Computed values

Compound & Space group & System & Functional & Remark & Result & observed \\
\hline
orthorhombic RuPdZnGa & No. 47 & - & PET-OMAD-S (machine-learned potential) & - & bulk modulus 177 GPa & - \\
orthorhombic AuCuSb$_2$ & No. 38 & - & MS-PBEl & - & density of states within about 0.2 eV of the Fermi level 0.322 states/eV per atom; mean Fermi velocity 7.970 10⁵ m/s & - \\
orthorhombic Al$_4$GaAs$_5$ & No. 44 & - & r2SCAN & - & calculated smallest direct gap 1.841 eV & - \\
tetragonal RbNa$_4$CuO$_2$Se & No. 123 & - & MACE-MPA-0 (machine-learned potential) & - & energy of formation -1.13 eV/atom & - \\
SrZrPbO5 & P-1 & - & SevenNet-0 (machine-learned potential) & - & shear modulus (Hill average) 34.79 GPa; Young's modulus (Hill average) 90.52 GPa; Poisson's ratio (Hill average) 0.301; longitudinal speed of sound in a polycrystal 4.493 km/s; transverse speed of sound in a polycrystal 2.398 km/s; elastic Debye temperature 316.6 K & - \\
tetragonal AuNa$_3$ & No. 139 & - & r2SCAN & - & volume 23.8 Å³/atom & - \\
InGaAl2N4 & I-4 & -1.5% biaxial strain in the (001) plane & r2SCAN & - & lowest optical phonon at the zone centre (negative if imaginary) 179.2 cm⁻¹ & - \\
tetragonal TaPt$_8$ & No. 139 & ε_[100] = +1.6%, uniaxial & r2SCAN & - & lowest optical phonon at the zone centre (negative if imaginary) 79.01 cm⁻¹ & - \\
trigonal BSe (boron monoselenide) & No. 164 & - & LDA & - & calculated smallest direct gap 2.868 eV & - \\
xenotime-type gadolinium arsenate & - & - & r2SCAN & without LO-TO splitting & top optical phonon 877 cm-1 & highest zone-centre phonon = 887 cm⁻¹ (polarised Raman) \\
rhombohedral LiLaSn$_2$O$_6$ & No. 146 & - & PBEsol & - & mean electron mass 0.44 m_e & - \\
monoclinic CsHBrI & No. 6 & - & r2SCAN & without LO-TO splitting & top optical phonon 1064 cm-1 & - \\
orthorhombic SiGe & No. 38 & - & PBEsol & - & lowest optical phonon at the zone centre (negative if imaginary) 65.99 cm⁻¹ & - \\
hexagonal MgGeTe$_2$ & No. 186 & - & LDA & - & calculated smallest direct gap 1.497 eV & - \\
cubic Sc$_2$RuPd & No. 225 & - & PBEsol & - & density of states within about 0.2 eV of the Fermi level 0.372 states/eV per atom; mean Fermi velocity 4.896 10⁵ m/s; Drude plasma energy (mean over directions) 4.254 eV; resistivity times mean free path, ρλ (mean over directions) 16.44 10⁻¹⁶ Ω m² & - \\
rhombohedral SrAl$_2$P$_2$ & No. 166 & - & PET-OMat-S (machine-learned potential) & - & shear modulus (Hill average) 44.60 GPa; Young's modulus (Hill average) 108.6 GPa; elastic constant C11 134.8 GPa; elastic constant C12 28.66 GPa; elastic constant C13 32.97 GPa; elastic constant C33 118.4 GPa & - \\